At the r2SCAN level, calcium gallium sulfide in Cccm, #66 shows a mean atomic volume of 22.2 Å3/atom. Experiment gives CaGa2S4 (P21/c) a volume of 22.55 Å³/atom (270 K, diffraction). According to r2SCAN, Co<sub>3</sub>Se<sub>8</sub> in R-3, #148 has a mean atomic volume of 18.1 Å3/atom. According to r2SCAN, LaAg10Al2 in Fmmm has a mean atomic volume of 18.6 Å3/atom. At the r2SCAN level, TmRh3C in Pm-3m shows a mean atomic volume of 14.0 Å3/atom. At the r2SCAN level, Cd<sub>5</sub>Te<sub>4</sub>S in I-4, #82 shows a mean atomic volume of 33.0 Å3/atom. At the rev-vdW-DF2 level, LiFeP in P4/nmm, #129 shows a mean atomic volume of 13.1 Å3/atom. According to r2SCAN, ZrGa<sub>2</sub> in Cmmm, #65 has a mean atomic volume of 17.7 Å3/atom. Experimentally, it has a volume of 17.69 Å³/atom (diffraction). At the r2SCAN level, MgRu<sub>2</sub>Sb in Fm-3m, #225 shows a mean atomic volume of 15.3 Å3/atom. At the HSE06+D3 level, CdIn4As4Se in R3m shows a mean atomic volume of 27.4 Å3/atom. According to r2SCAN, Ca<sub>4</sub>Sb<sub>2</sub>Te in I-42d, #122 has a mean atomic volume of 30.4 Å3/atom. At the optB86b-vdW level, TiW<sub>7</sub> in P4/mmm, #123 shows a mean atomic volume of 15.8 Å3/atom. According to r2SCAN+rVV10, Ba<sub>2</sub>GeP<sub>2</sub> in P2<sub>1</sub>/c, #14 has a mean atomic volume of 29.4 Å3/atom. At the r2SCAN+rVV10 level, zinc-blende cadmium monosulfide in F-43m, #216 shows a mean atomic volume of 25.0 Å3/atom. Experiment gives it a volume of 24.81 Å³/atom (diffraction). At the HSE06 level, Ba3Sr4O7 in Immm shows a mean atomic volume of 18.9 Å3/atom. At the r2SCAN+rVV10 level, Ho<sub>2</sub>Cu<sub>4</sub>As<sub>5</sub> in I4/mmm, #139 shows a mean atomic volume of 17.3 Å3/atom. According to r2SCAN+rVV10, K<sub>2</sub>Zn<sub>3</sub>GeP<sub>4</sub> in C222, #21 has a mean atomic volume of 21.5 Å3/atom.